Computed values

[r2SCAN+SOC] MgGa₂Al₂ (space group I4/mmm), neutral Mg-on-Al antisite defect, 45 atoms per supercell (remark: doubtful): D(E) averaged from about 0.4 eV below to about 0.4 eV above EF = 0.253 states/eV per atom
[HSE06] sulphotsumoite (Bi₃Te₂S), substitutional Li impurity at the Bi site (next to 6 Te), substituted fraction x = 1/18 (remark: doubtful: it includes the strain energy of another functional's geometry): energy of substitution = -0.69 eV
[PET-OMat-S (machine-learned potential)] RhCo3Pt2 (space group P-3m1): atomic volume = 13.3 A^3/atom
[OFR2] Ta₄Nb₃ (space group R-3m): D(E) averaged from about 0.4 eV below to about 0.4 eV above EF = 1.369 states/eV per atom
[vdW-DF-C09] ordered ScTa₀.₅Nb₀.₅Ge (space group P-4m2) (remark: doubtful: it includes the strain energy of another functional's geometry): formation energy per atom = -0.66 eV/atom
[MS0] (110) TaNbMoMn surface (space group P4mm), thickness t = 11.0 Å (remark: doubtful: the cells may be in different spin or electronic states, so their differences needn't come from the stated change): vacuum work function = 4.53 eV
[HSE06] (100) SrAg₂Zn₂ surface (space group P4/nmm), thickness t = 6.7 Å (remark: doubtful: it includes the strain energy of another functional's geometry): γ_surf = 0.69 J m⁻²
[rVV10] UAsTe (space group P4/nmm): D(E) averaged from about 0.4 eV below to about 0.4 eV above EF = 1.590 states/eV per atom, spin polarization near the Fermi level = 80.28 %, largest atomic spin magnetic moment = 2.098 μ_B [experiment: UAsTe (I4/mmm): ordered moment 1.29 μB (for U, neutron diffraction)]
[HSE06] (11-20) ordered TaW₀.₅Mo₀.₅C₂ surface (space group P3m1), thickness t = 5.9 Å: D(E) averaged from about 0.2 eV below to about 0.2 eV above EF = 0.429 states/eV per atom
[MACE-MPA-0 (machine-learned potential)] Ga₆AlSb₇ (space group Imm2), substitutional In impurity at the Ga site (site 2 of 3), substituted fraction x = 1/12: energy of substitution = 0.15 eV
[MACE-MPA-0 (machine-learned potential)] IrCo₃Si₂ (space group Pmc2₁): formation energy per atom = -0.46 eV/atom
[PBEsol] Pd₃Ag (space group P6₃/mmc): atomic volume = 15.0 A^3/atom
[HISS] (010) Y₃RhNi surface (space group P2₁/m), thickness t = 3.9 Å (remark: doubtful: it includes the strain energy of another functional's geometry): γ_surf = 1.00 J m⁻²
[PBEsol] Y₅AuCu₄ (space group P4/mmm): bulk modulus K = 80 GPa
[PBEsol+SOC] Ba₆Ni₅O₁₅ (space group R32), substitutional Se impurity at the Ni site (site 2 of 3), substituted fraction x = 1/5: total magnetic moment per cell = 3.993 μ_B, largest atomic spin magnetic moment = 1.435 μ_B, largest single-atom μ_orb (magnitude) = 0.114 μ_B
[r²SCAN] (100) CsGaP surface (space group Immm), thickness t = 3.8 Å: ionization potential (IP) = 3.71 eV
[PBEsol] NbPtSi (space group Pnma), Ir substituting for Pt, 1 in 8: energy of substitution = -0.14 eV
[HSE06] WRu₁₂ (space group Im-3): D(E) averaged from about 0.4 eV below to about 0.4 eV above EF = 0.884 states/eV per atom
[HSE06] (10-10) BaLa₃ surface (space group R-3m), thickness t = 10.8 Å (remark: doubtful: it includes the strain energy of another functional's geometry): γ_surf = 0.56 J m⁻²
[HSE03] pyrochlore lutetium pyrogermanate: energy at which optical absorption first reaches 10 per micrometre = 6.280 eV, R(589 nm) = 10.89 %, refractive index n (λ = 589 nm) = 1.985, extinction coefficient at 589 nm = 0.000, refractive index n (λ = 193 nm) = 2.454, extinction coefficient at 193 nm = 0.205
[r²SCAN] MgInSiN₃ (space group Cc): unit-cell edge length a = 9.888 Å, lattice parameter b = 5.713 Å, unit cell dimension c = 5.122 Å
[r²SCAN] BeCd₄S₅ (space group I-4), substitutional P impurity at the S site (next to 4 Cd), substituted fraction x = 1/15: unit-cell edge length a = 8.936 Å, unit cell dimension c = 5.699 Å, doped-site bond distance d_avg, averaged over the 4 nearest neighbours = 2.504 Å, relative change in volume per atom = 0.222 %
[HSE06] La₂Pd₄GaAs₃ (space group C222), substitutional Au impurity at the Pd site (site 3 of 3), substituted fraction x = 1/12 (remark: doubtful: it includes the strain energy of another functional's geometry): energy of substitution = 1.00 eV
[PET-OMat-S (machine-learned potential)] (110) Zr₃NbN₃ surface (space group Cmcm), thickness t = 12.6 Å: γ_surf = 2.43 J m⁻²
[SevenNet-l3i5 (machine-learned potential)] Y₃ScIn₂N₆ (space group Pmmm): atomic volume = 13.8 A^3/atom
[SCAN+rVV10] (100) HgGeSe surface (space group P2₁/m), thickness t = 7.9 Å (remark: doubtful: it includes the strain energy of another functional's geometry): γ_surf = 0.31 J m⁻²
[HSE06] cesium platinum iodide (space group Fm-3m): calculated largest eigenvalue gap in the neighborhood of the Fermi level = 1.359 eV, calculated energy gap between occupied and unoccupied states = 1.359 eV [experiment: band gap 1.3 eV (powder, experimental gap)]
[PET-OMAD-S (machine-learned potential)] (100) CaAu₂GaGe surface (space group P4/nmm), thickness t = 8.6 Å: γ_surf = 0.83 J m⁻²
[HISS] MoPt₂Cu (space group P4/mmm): calculated bandgap = 0.00 eV
[HSE06] LaFe₃Ge₂ (space group P6₃/mmc), neutral O at an interstitial site, 36 atoms per supercell (remark: doubtful: the cell's symmetry or starting geometry may have kept it from a lower structure): D(E) averaged from about 0.4 eV below to about 0.4 eV above EF = 0.386 states/eV per atom
[r²SCAN] (11-20) Sc₄Ag₂CuAl surface (space group R-3m), thickness t = 7.1 Å: γ_surf = 1.32 J m⁻²
[r2SCAN+rVV10] ordered Hf₀.₂₅Zr₁.₇₅O (space group Cm): atomic volume = 15.7 A^3/atom